Simulation summary

compound & symmetry & case & observed & method & remark & result \\
\hline
Li2In2GeS6 & Cc & - & volume = 22.29 Å³/atom (296 K, diffraction) & rev-vdW-DF2 & - & volume 22.6 Å³/atom \\
tetragonal BaCuTeF & P4/nmm & on the r2SCAN structure & band gap = 2.3 eV & r²SCAN0 & - & calculated band gap 2.83 eV \\
columbite CoNb2O6 & - & - & - & PBEsol & - & spin moment of Co 2.40 μB \\
1T-PtS2 & - & on the r2SCAN+rVV10 structure & cohesive energy = 4.25 eV per atom (heats of formation) & RPA & - & cohesive energy 4.05 eV per atom \\
rhombohedral CuSiO3·H2O & R-3 & - & - & B3LYP & in its own antiferromagnetic order & net magnetic moment 0.00 μB/atom \\
YFe3 & R-3m & - & ordered moment = 1.77 μB (polycrystal, for Fe, 2 K, mean over Fe sites) & HSEsol & - & spin moment of Y 0.62 μB; spin moment of Fe 3.08 μB \\
OsO2 & P42/mnm & - & volume = 10.75 Å³/atom (diffraction) & r²SCANh & - & volume 10.7 Å³/atom \\
monoclinic CoPS3 & C2/m & - & - & r²SCANh & - & calculated band gap 2.28 eV \\
Tl3AsS4 fangite & - & - & volume = 27.39 Å³/atom (diffraction) & optB88-vdW & - & volume 28.2 Å³/atom \\
TmPO4 & I41/amd & - & a = 6.847, c = 5.994 Å (zircon) & RPBE & - & lattice constant a 6.978 Å; lattice constant c 6.023 Å \\
monoclinic Li2In2GeSe6 & Cc & - & a = 12.723, b = 7.453, c = 12.67 Å (single crystal, 296 K, single-crystal diffraction, on the paper's own axes) & optB88-vdW & - & lattice constant a 12.856 Å; lattice constant b 7.496 Å; lattice constant c 12.827 Å; cell angle β 110.25 degrees \\
rhombohedral rhenium chloride ReCl3 & R-3m & - & formation enthalpy = -263.6 kJ/mol (hexagonal, 298 K) & PET-OMat (a learned potential that was trained on PBE), at its own relaxed structure and not DFT's & - & formation energy -0.67 eV/atom \\